First-principles data

Au-Sn compound AuSn2 in I4/mmm, No. 139, under biaxial strain of -2.4% in the (001) plane / PET-MAD-S 1.6 (machine-learned potential) / E_strained − E_unstrained 5.451 meV atom⁻¹ / average in-plane normal stress (+ tensile, − compressive) -1.549 GPa
indium aluminum gallium sulfide In2AlGaS6 in R3, No. 146 / DFT-PBEsol / harmonic mean of the directional hole effective masses 0.646 m₀
SnGeSi14 in P-4m2 / GFN1-xTB (tight binding) / VRH shear modulus G 41.37 GPa / Hill-averaged Young's modulus 106.2 GPa / elastic constant C11 142.2 GPa / elastic constant C12 41.71 GPa / elastic constant C13 61.74 GPa / elastic constant C33 123.0 GPa
cadmium zinc telluride Cd4ZnTe5 in Cm, No. 8 / DFT-PBEsol / E_f -0.38 eV/atom
zirconium titanium germanide ZrTi9Ge6 in Amm2, No. 38, under biaxial strain of -1.6% in the (010) plane / DFT-PBEsol / density of electronic states g(E) within roughly 0.4 eV on either side of the Fermi level 0.687 states/eV per atom / E_strained − E_unstrained 8.407 meV atom⁻¹ / average in-plane normal stress (+ tensile, − compressive) -4.657 GPa
scandium bismuth iron oxide Sc2BiFeO6 in Cm, No. 8, under biaxial strain of +2% in the (001) plane / DFT-PBEsol / first-shell Sc bond distance (max.) 2.100 Å / lattice strain perpendicular to the (001) planes -1.230 %
LiTaO3 in C2/c, -1% biaxial strain in the (100) plane / PBE0@PBE / calculated E_gap 6.74 eV [experiment: unstrained LiTaO3 (R3c): band gap 4.8 eV (powder, UV-vis diffuse reflectance)]
ruthenium iridium niobium oxide RuIr2NbO8 in Cmm2, No. 35 / vdW-DF-cx / magnetic moment 0.00 μB/atom
TiV2NbO8 in Cmm2, -3% uniaxial strain along [001] / DFT-PBEsol / density of electronic states g(E) within roughly 0.4 eV on either side of the Fermi level 0.397 states/eV per atom / DOS spin polarization near EF 73.54 % / maximum local spin moment 1.004 μ_B / E_strained − E_unstrained 9.206 meV atom⁻¹ / uniaxial stress (tension positive) -9.437 GPa
potassium niobium selenide KNbSe2 in P63/mmc, No. 194, under biaxial strain of -2% in the (0001) plane / PET-OMAD-S (machine-learned potential) / lowest zone-center optical phonon frequency (negative if imaginary) 40.13 cm^-1
NbZr2Te6 in C2/m / optB88-vdW / calculated E_gap 0.00 eV
SnGeSi2O8 in Imm2, +2% biaxial strain in the (001) plane / rSCAN / conduction-band effective mass 0.31 m₀
HfSnSi2O8 in Immm / GW (G₀W₀@PBE) / calculated E_gap 4.60 eV
LaAgOS in P3m1, No. 156, (0001) biaxial strain, ε∥ = +1.6%, ε⊥ = 0 / PET-OMat-S (machine-learned potential) (remark: without LO-TO splitting) / ω_max(Γ) 242 cm^-1
cesium scandium niobium oxide CsScNb2O7 in P4/mmm, No. 123 / MACE-MPA-0 (machine-learned potential) / E_f -2.65 eV/atom
In4Se3S in P3m1 / PET-OMat-S+D3(BJ) (machine-learned potential) / elastic constant C44 7.21 GPa
Au2CuIn3Sn6 in Cm / MACE-MPA-0 (machine-learned potential) / lowest zone-center optical phonon frequency (negative if imaginary) 15.15 cm^-1
barium lead zirconium oxide BaPbZr2O6 in Pmm2, No. 25, under biaxial strain of -1.5% in the (100) plane / DFT-PBE (remark: doubtful) / harmonic mean of the directional hole effective masses 1.661 m₀
SiO2 in Fd-3m, No. 227 / PET-OMAD-S+D3(BJ) (machine-learned potential) / mean atomic volume 17.0 Å^3/atom [experiment: volume 15.04 Å³/atom (diffraction)]
Pb4Se3Te in Imm2, No. 44 / DFT-PBEsol / mean atomic volume 36.6 Å^3/atom
Ag-Cu-Pt-Sn compound AgCuPtSn in F-43m, No. 216 / DFT (LDA) (remark: doubtful: it includes the strain energy of another functional's geometry) / E_f -0.11 eV/atom
Fe3GaN in Pm-3m / PET-OMat-S (machine-learned potential) (remark: without LO-TO splitting) / ω_max(Γ) 582 cm^-1
GeVCSn in P3m1, No. 156 / DFT-PBEsol (remark: not the ground state) / magnetic moment 0.32 μB/atom
tin germanide SnGe in I-4m2, No. 119, under 6 GPa / PET-OMAD-S (machine-learned potential) / mean atomic volume 20.9 Å^3/atom
NaNCO in R3m, No. 160 / PET-OMAD-S (machine-learned potential) / mean atomic volume 14.3 Å^3/atom [experiment: volume 13.93 Å³/atom (diffraction)]
indium gallium aluminum arsenide InGaAlAs3 in P3m1, No. 156, +0.75% [11-20] uniaxial strain / DFT-PBE / average transverse strain -0.169 %
PbSnCTe in R3m / DFT (LDA) / E_f 0.85 eV/atom
thallium gallium titanium sulfide TlGaTi2S6 in Pmm2, No. 25, (001) biaxial strain, ε∥ = +1.6%, ε⊥ = 0 / DFT-PBEsol (remark: doubtful: the gap is so narrow that the bands may be crossed or inverted) / calculated direct gap Eg,dir 0.406 eV
TaMoS2Se2 in P-6m2, No. 187, (0001) biaxial strain, ε∥ = -3%, ε⊥ = 0 / PBE+D3(BJ) / mean nearest-neighbor separation 2.481 Å / distance from selenium to the closest atom in its first coordination shell 2.556 Å / first-shell Se bond distance (max.) 2.556 Å
lead selenide PbSe, 2D slab, -1.2% in-plane biaxial strain / optB88-vdW / harmonic mean of the directional hole effective masses 0.134 m₀ / E_strained − E_unstrained 3.599 meV atom⁻¹ / mean in-plane stress (σxx + σyy)/2 (negative in compression) -1.020 N/m
barium magnesium phosphide BaMg2P2 in P-3m1, No. 164, under biaxial strain of +1.2% in the (10-10) plane / MACE-MPA-0+D3(BJ) (machine-learned potential) / E_strained − E_unstrained 2.605 meV atom⁻¹ / average in-plane normal stress (+ tensile, − compressive) 1.416 GPa
tantalum selenide TaSe2 in P63/mmc, No. 194 / LDA (VWN) / density of electronic states g(E) within roughly 0.2 eV on either side of the Fermi level 0.789 states/eV per atom